First-principles data

According to DFT (PBE), rock-salt TiC (space group Fm-3m) has a ρ of 4.879 g cm⁻³, a mean nearest-neighbour (NN) spacing of 2.168 Å, an a of 4.336 Å and a Ti-site bond length averaged over the 6 nearest neighbours of 2.168 Å. Measurements on it find a density of 4.93 g/cm³ (fcc) and a = 4.33 Å. At the DFT (PBE) level, CrV4TaO12 (space group Cmmm, orthorhombic) shows a ρ of 5.600 g cm⁻³, a mean nearest-neighbour (NN) spacing of 1.918 Å, an a of 6.475 Å, a b-axis length of 6.537 Å, a unit-cell edge length c of 8.810 Å and a Cr-site bond length averaged over the 6 nearest neighbours of 1.971 Å.